First-principles data

Within DFT (r2SCAN), In₅P₄As (Imm2, #44) is found to have a volume per atom of 26 A^3/atom.

Within MS-B86bl, LiKSO₄ (I4̄, #82) is found to have a volume per atom of 17 A^3/atom. As measured, LiKSO4 (P63) has a volume of 14.12 Å³/atom (diffraction).

CaLaRu₂Sn₂ (P4mm, #99) (ε_biax = +1.5% in the (001) plane) was studied in HSE12s, where its volume per atom equals 25 A^3/atom.

CsO₃Cl (P2₁/m, #11) was studied in hybrid DFT (HSE06), where its volume per atom equals 23 A^3/atom. Experimentally, CsO3Cl (R3m) has a volume of 19.67 Å³/atom (298 K, diffraction).

SnGe₃ (R3̄m, #166) was studied in SevenNet-l3i5 (machine-learned potential), where its volume per atom equals 27 A^3/atom.

Within HSE06+D3, SeS (P1, #1) (ε_biax = -1.5% in the (010) plane) is found to have a volume per atom of 29 A^3/atom.

TiZrV₂Si₂ (I4mm, #107) was studied in hybrid DFT (HSE06), where its volume per atom equals 15 A^3/atom.

LaMgNi₂Ga₂ (P3̄m1, #164) (external pressure of 9 GPa) was studied in DFT-PBEsol, where its volume per atom equals 16 A^3/atom.

Lu2N (R-3m) was studied in DFT (r2SCAN), where its volume per atom equals 18 A^3/atom.

chalcopyrite AgGaSe₂ (external pressure of 3 GPa) was studied in DFT (r2SCAN), where its volume per atom equals 24 A^3/atom. Measurements on AgGaSe2 (I-42d) at ambient pressure find a volume of 24.42 Å³/atom (diffraction).

AlVO₄ (C2/m, #12) was studied in r²SCAN+D3(BJ), where its volume per atom equals 11 A^3/atom.

Within hybrid DFT (HSE06), Ti₂Sn (P6₃/mmc, #194) is found to have a volume per atom of 18 A^3/atom. As measured, it has a volume of 17.81 Å³/atom (diffraction).

Si (Ia3̄, #206) (ε_biax = -0.5% in the (111) plane) was studied in DFT (LDA), where its volume per atom equals 18 A^3/atom. Experiment gives unstrained Si (Ia-3) a volume of 18.26 Å³/atom (diffraction).

RuCoPbO₆ (P312, #149) (external pressure of 4 GPa) was studied in hybrid DFT (HSE06), where its volume per atom equals 11 A^3/atom.

Within HSEsol, Ti₂MoGe₂ (C2/m, #12) is found to have a volume per atom of 16 A^3/atom.

Hf₃ZrN (Pm3̄m, #221) was studied in MACE-MPA-0 (machine-learned potential), where its volume per atom equals 18 A^3/atom.